{"compound": "MgZnSc4Se8", "space_group": "F-43m, no. 216", "system": "-3% biaxial strain parallel to (001)", "method": "MACE-MPA-0 (machine-learned potential)", "V/N [Å³/atom]": 24.3}
{"compound": "Ge3Si5", "space_group": "Cmm2, no. 35", "system": "uniaxial [010] strain of -0.8%", "method": "GW (G0W0 from PBEsol)", "calculated minimum direct band gap [eV]": 0.702}
{"compound": "InAl2Sb3", "space_group": "P3m1, no. 156", "method": "LDA", "conduction-band effective mass [m0]": 0.15}
{"compound": "Bi2ZrWO8", "space_group": "C2, no. 5", "system": "+2.4% biaxial strain parallel to (010)", "method": "PBE", "hole effective mass m_h* harmonically averaged over directions [m0]": 0.863}
{"compound": "ScInSi2O7", "space_group": "C2, no. 5", "system": "uniaxial [010] strain of +3%", "method": "MACE-MPA-0 (machine-learned potential)", "E_strain [meV/atom]": 4.742, "tension-positive uniaxial stress [GPa]": 4.229}
{"compound": "SnSiO4", "space_group": "Ima2, no. 46", "method": "r2SCAN", "remark": "doubtful", "hole effective mass m_h* harmonically averaged over directions [m0]": 1.839}
{"compound": "tetragonal lanthanum oxyfluoride", "system": "uniaxial [110] strain of -3.6%", "method": "PBE", "calculated minimum direct band gap [eV]": 4.584}
{"compound": "HfGeO4", "space_group": "Cmmm", "system": "+3% biaxial strain in the (001) plane", "method": "SevenNet-l3i5 (machine-learned potential)", "frequency of the lowest Γ-point optical mode (negative values denote imaginary frequencies) [cm⁻¹]": 138.3}
{"compound": "Si7C4Ge3", "space_group": "Imm2, no. 44", "system": "-3.6% biaxial strain parallel to (001)", "method": "LDA", "calculated band gap [eV]": 0.00}
{"compound": "Ta2InC", "space_group": "P63/mmc, no. 194", "method": "PET-MAD-S 1.6 (machine-learned potential)", "V/N [Å³/atom]": 15.5}
{"compound": "TaMoS4", "space_group": "P-6m2, no. 187", "method": "PBE+D3(BJ)", "V/N [Å³/atom]": 18.0}
{"compound": "gallium nitride (GaN)", "observed": "highest zone-centre phonon 692 cm⁻¹ (300 K, inelastic x-ray scattering)", "method": "PBE", "remark": "without LO-TO splitting", "top zone-centre optical mode [cm⁻¹]": 654}